SrBi3 (Pm-3m) | the RPA on the rivals' mixture (on r2SCAN's orbitals) | energy above the rivals' mixture by the RPA 26 meV per atom
HgCu2GeTeS3 (Cm, No. 8) | r2SCAN+rVV10 | shear modulus 25 GPa | Young's modulus 68 GPa
ScNi2Ga (Fm-3m) | r2SCAN meta-GGA | density 7.18 g/cm³ | energy above competing phases 26 meV/atom | cohesive energy 4.60 eV/atom | states at Fermi level 0.57 per eV per atom
Sn4TiO10 (P-1, No. 2) | HSE06 hybrid DFT | theoretical least direct gap 3.78 eV | theoretical band gap with spin-orbit coupling 3.79 eV | density 6.47 g/cm³ | energy above competing phases 25 meV/atom
beta-boron oxide (Cmc21, No. 36) | r2SCAN meta-GGA | volume 7.5 Å³ per atom [lab value: B2O3 (P3121): volume = 9.05 Å³/atom (diffraction)]
Zn11Hf3 (Immm, No. 71), (010) surface plane, slab: large | r2SCAN meta-GGA | adsorption energy of H by r2SCAN -0.84 eV | adsorption energy of N by r2SCAN -2.12 eV | adsorption energy of H less that of N by r2SCAN 1.28 eV
La2Be2GeO7 (P-421m) | HSE06 hybrid DFT | theoretical band gap 5.95 eV
In32Sc15YO72 (P3, No. 143) | HSE06 hybrid DFT | theoretical band gap 3.98 eV
Al3MgCa (I-4m2, No. 119) | r2SCAN meta-GGA | bulk modulus 55 GPa
Y3Ga5O12 garnet, Li in an interstitial position (Li_i) | the study of a defect (r2SCAN, against HSE06's band edges, with one trapped carrier's self-interaction removed) | defect's formation energy in mid-gap, under the growth that favours it 0.87 eV | interstitial's formation energy in mid-gap, from its element -0.70 eV
Zn2Zr4O (C2/m, No. 12) | r2SCAN meta-GGA | density 6.92 g/cm³ | energy above competing phases 26 meV/atom | cohesive energy 5.09 eV/atom | states at Fermi level 0.87 per eV per atom
Nb3Zr (Immm, No. 71) | r2SCAN meta-GGA | net moment 0.00 μB per atom
α-cobalt metavanadate (C2/m, No. 12), (310) surface plane | r2SCAN+U (remark: perhaps lowered by a distortion) | surface energy 0.86 J/m²
ZrIrAs (Pnma), no spin | r2SCAN meta-GGA | density 11.93 g/cm³ | cohesive energy 6.20 eV/atom | states at Fermi level 0.132 per eV per atom
Ni2ThSi2 (I4/mmm, No. 139) | r2SCAN meta-GGA | bulk modulus 160 GPa
Ba2Zr3S8 (C2/m) | r2SCAN meta-GGA | net moment 0.00 μB per atom
SnK2Se3 (P-1, No. 2), (110) surface plane | r2SCAN+rVV10 (remark: about 0.4 eV more on a face of like energy) | semilocal electron affinity 2.74 eV | semilocal ionisation energy 4.89 eV
V3KO7 (C2/m, No. 12), element: O, u: V 2 | r2SCAN+U with 2 eV on V | energy of a vacancy of O in a face 2.09 eV
Hf3SiO8 (I-42m, No. 121) | HSE06 hybrid DFT | theoretical band gap 6.31 eV
Al6NbZr (P4/mmm, No. 123) | r2SCAN+rVV10 | shear modulus 106 GPa | Young's modulus 248 GPa
GaHgLa (P63mc, No. 186), (10-12) surface plane | r2SCAN meta-GGA (remark: on the Ga side of (10−12), C next to Ga, H to Ga and La) | energy of CH4's fragments side by side in r2SCAN -0.34 eV
CrSi35C36 (P3m1, No. 156) | r2SCAN meta-GGA (remark: the magnetic order is undecided) | largest atomic moment 1.72 μB | magnetisation 0.03 T | lead of parallel spins over the best other order -1 meV per magnetic atom
Sc2Sr3O6 (I4/mmm, No. 139), neutral missing O atom (VO), O-rich | r2SCAN meta-GGA | defect formation energy 6.19 eV
Zn2PtCa (Cmcm, No. 63) | r2SCAN meta-GGA | density 8.05 g/cm³ | energy above competing phases 26 meV/atom | cohesive energy 3.33 eV/atom | states at Fermi level 0.50 per eV per atom
Ga8Cu3Lu3 (Immm, No. 71), (130) surface plane | r2SCAN meta-GGA | surface energy 1.17 J/m²
ThRu2Si2 (I4/mmm), (105) surface | r2SCAN meta-GGA | work function 3.63 eV
SnBeAsP (Cc, No. 9), Ti atom occupying a Sn lattice site (TiSn) | r2SCAN, against HSE06's band edges | defect's acceptor level, above the valence-band top 0.96 eV | defect's deepest level, from the nearer band edge 0.43 eV | peak of the defect's emission 0.86 eV | defect's classical barrier to capture 1.86 eV
CdCs3Te3 (P-1, No. 2) | r2SCAN+rVV10 | shear modulus 6 GPa | Young's modulus 16 GPa
Bi2O2(SeO4) (C2/c) | HSE06 hybrid DFT | theoretical least direct gap 4.03 eV | theoretical band gap with spin-orbit coupling 3.36 eV | density 7.59 g/cm³ | energy above competing phases 15 meV/atom
Nb6Sr7O21 (R-3, No. 148), N in an interstitial position (N_i) | r2SCAN meta-GGA | volume that one added N atom takes up 1.2 Å³ | change of the cell's net moment with one N atom added 0.00 μB
CaSn3S4 (Cm) | an optimally tuned hybrid with spin-orbit coupling | theoretical band gap 1.48 eV
Hg2ZnS3 (Cc) | r2SCAN+rVV10 | density 6.70 g/cm³ | energy above competing phases 35 meV/atom | cohesive energy 2.52 eV/atom